Task: estimate the optB88-vdW result for cubic ordered InSb$_{0.75}$P$_{0.25}$ (P$\bar{4}$3m, no. 215).
Answer: shear modulus (VRH average) 19.93 GPa, VRH-averaged elastic modulus E 51.56 GPa, elastic stiffness c11 60.28 GPa, elastic stiffness c12 32.32 GPa, elastic stiffness c44 25.27 GPa and ν$_{VRH}$ 0.294

In experiments on Ti (P63/mmc), the shear modulus is 45.6 GPa (α), the Young's modulus is 105 GPa (293 K), the C11 is 162 GPa (hexagonal, single crystal, 298 K), the C12 is 92 GPa (hcp), the C13 is 68 GPa (hcp, 4 K) and the C33 is 181 GPa (hcp).
Q: What does CHGNet 0.3.0 (machine-learned potential) give for alpha-titanium?
A: The shear modulus (VRH average) is 9.15 GPa, the VRH-averaged elastic modulus E is 26.47 GPa, the elastic stiffness c11 is 99.65 GPa, the elastic stiffness c12 is 80.28 GPa, the elastic stiffness c13 is 73.46 GPa and the elastic stiffness c33 is 87.84 GPa.

Experiment gives CrN (Fm-3m) a Young's modulus of 400 GPa (298 K). Experiment gives CrN (Fm-3m) a C11 of 540 GPa (film, X-ray diffraction strain analysis of a polycrystalline coating) and a Poisson's ratio of 0.22 (film).
Task: estimate the AM05 result for rock-salt CrN (Fm-3m) (remark: not the ground state; doubtful).
Answer: shear modulus (VRH average) 110.3 GPa, VRH-averaged elastic modulus E 289.9 GPa, elastic stiffness c11 525.3 GPa, elastic stiffness c12 127.5 GPa, elastic stiffness c44 72.66 GPa and ν$_{VRH}$ 0.314

Task: estimate the MACE-MPA-0 (machine-learned potential) result for hexagonal SnInSr (P6$_3$/mmc, no. 194).
Answer: shear modulus (VRH average) 22.81 GPa, VRH-averaged elastic modulus E 56.34 GPa, elastic stiffness c11 74.04 GPa, elastic stiffness c12 29.11 GPa, elastic stiffness c13 20.77 GPa and elastic stiffness c33 43.51 GPa

Q: What does MACE-MPA-0 (machine-learned potential) give for rhombohedral Co$_7$Mo$_3$Ta$_3$ (R3m, no. 160)?
A: The shear modulus (VRH average) is 86.18 GPa, the VRH-averaged elastic modulus E is 229.2 GPa, the elastic stiffness c11 is 341.0 GPa, the elastic stiffness c12 is 166.1 GPa, the elastic stiffness c13 is 154.4 GPa and the elastic stiffness c33 is 390.0 GPa.

When BN (cubic (c-BN), F-43m) is measured, the shear modulus is 405 GPa. When BN (α, P63/mmc) is measured, the Young's modulus is 84.83 GPa (ceramic, 298 K, hot-pressed, parallel to pressing direction).
Q: What does MACE-MPA-0 (machine-learned potential) give for w-BN (P63mc)?
A: The shear modulus (VRH average) is 316.1 GPa, the VRH-averaged elastic modulus E is 751.1 GPa, the elastic stiffness c11 is 864.1 GPa, the elastic stiffness c12 is 194.4 GPa, the elastic stiffness c13 is 126.1 GPa and the elastic stiffness c33 is 990.0 GPa.

Task: estimate the GFN1-xTB (tight binding) result for wurtzite aluminum monophosphide.
Answer: shear modulus (VRH average) 37.04 GPa, VRH-averaged elastic modulus E 94.19 GPa, elastic stiffness c11 122.6 GPa, elastic stiffness c12 48.25 GPa, elastic stiffness c13 33.94 GPa and elastic stiffness c33 140.7 GPa

Q: What does SevenNet-0 (machine-learned potential) give for trigonal Cu$_3$Co$_5$Fe$_2$ (P3m1, no. 156)?
A: The shear modulus (VRH average) is 40.58 GPa, the VRH-averaged elastic modulus E is 109.0 GPa, the elastic stiffness c11 is 178.7 GPa, the elastic stiffness c12 is 99.52 GPa, the elastic stiffness c13 is 65.77 GPa and the elastic stiffness c33 is 225.2 GPa.

Q: What does PW91 give for tetragonal AlIn$_2$As$_2$Sb (I$\bar{4}$m2, no. 119)?
A: The shear modulus (VRH average) is 25.68 GPa, the VRH-averaged elastic modulus E is 65.65 GPa, the elastic stiffness c11 is 88.91 GPa, the elastic stiffness c12 is 23.15 GPa, the elastic stiffness c13 is 37.51 GPa and the elastic stiffness c33 is 70.47 GPa.

Task: estimate the MEAM (force field) result for orthorhombic FePd$_3$ (Pmmn, no. 59).
Answer: shear modulus (VRH average) 46.01 GPa, VRH-averaged elastic modulus E 126.7 GPa, total energy with respect to the Pm$\bar{3}$m structure 34.07 meV per atom, ν$_{VRH}$ 0.376, aggregate compressional wave velocity V$_P$ 4.608 km s⁻¹ and v$_t$ (polycrystal) 2.052 km s⁻¹

Experiment gives GaAs (F-43m) a shear modulus of 46.6 GPa and a Young's modulus of 119 GPa (single crystal).
Task: estimate the PW91 result for wurtzite GaAs (P63mc).
Answer: shear modulus (VRH average) 40.04 GPa, VRH-averaged elastic modulus E 98.57 GPa, elastic stiffness c11 120.7 GPa, elastic stiffness c12 38.07 GPa and elastic stiffness c13 23.18 GPa

Q: What does PET-OMAD-S (machine-learned potential) give for orthorhombic MoHfTi$_2$Si$_4$ (Pmm2, no. 25) (remark: doubtful: it relaxed to a cell whose proportions differ from the given one's by over 8%)?
A: The shear modulus (VRH average) is 51.93 GPa, the VRH-averaged elastic modulus E is 139.2 GPa, the ν$_{VRH}$ is 0.341, the aggregate compressional wave velocity V$_P$ is 5.711 km s⁻¹, the v$_t$ (polycrystal) is 2.807 km s⁻¹ and the elastic-constant Debye temperature T$_D$ is 378.9 K.

Task: estimate the PBEsol result for orthorhombic CdSrNa$_2$Sb$_2$ (Pmc2$_1$, no. 26).
Answer: shear modulus (VRH average) 15.45 GPa, VRH-averaged elastic modulus E 39.82 GPa, ν$_{VRH}$ 0.289, aggregate compressional wave velocity V$_P$ 3.323 km s⁻¹ and v$_t$ (polycrystal) 1.810 km s⁻¹

Task: estimate the EAM (force field) result for trigonal NiCoFe$_2$ (P3m1, no. 156).
Answer: shear modulus (VRH average) 41.83 GPa, VRH-averaged elastic modulus E 114.0 GPa, elastic stiffness c11 204.6 GPa, elastic stiffness c12 150.2 GPa, elastic stiffness c13 68.29 GPa and elastic stiffness c33 261.4 GPa

Q: What does PET-OMAD-S (machine-learned potential) give for Ga2AlSbAs2 (I-4m2)?
A: The shear modulus (VRH average) is 33.10 GPa, the VRH-averaged elastic modulus E is 83.46 GPa, the elastic stiffness c11 is 108.0 GPa, the elastic stiffness c12 is 24.05 GPa, the elastic stiffness c13 is 43.64 GPa and the elastic stiffness c33 is 84.69 GPa.

Q: What does PET-MAD-S 1.6 (machine-learned potential) give for monoclinic ordered SnS$_{0.25}$Se$_{0.25}$Te$_{0.5}$ (P2/m, no. 10) (on the lattice of Pb4SSeTe2)?
A: The shear modulus (VRH average) is 20.18 GPa and the VRH-averaged elastic modulus E is 50.43 GPa.

Task: estimate the PET-MAD-S 1.6 (machine-learned potential) result for trigonal ordered Ga$_{1.5}$Al$_{0.5}$AsBi (P3m1, no. 156).
Answer: shear modulus (VRH average) 30.40 GPa, VRH-averaged elastic modulus E 76.38 GPa, elastic stiffness c11 94.91 GPa, elastic stiffness c12 36.18 GPa, elastic stiffness c13 23.34 GPa and elastic stiffness c33 114.5 GPa

Q: What does ADP (force field) give for monoclinic CuTa (C2/m, no. 12) (remark: doubtful: it relaxed to a cell whose proportions differ from the given one's by over 8%)?
A: The shear modulus (VRH average) is 50.22 GPa and the VRH-averaged elastic modulus E is 139.5 GPa.

Q: What does PBEsol give for alpha-sodium aluminum dioxide?
A: The shear modulus (VRH average) is 99.39 GPa, the VRH-averaged elastic modulus E is 239.5 GPa, the elastic stiffness c11 is 329.1 GPa, the elastic stiffness c12 is 85.34 GPa and the elastic stiffness c13 is 38.78 GPa.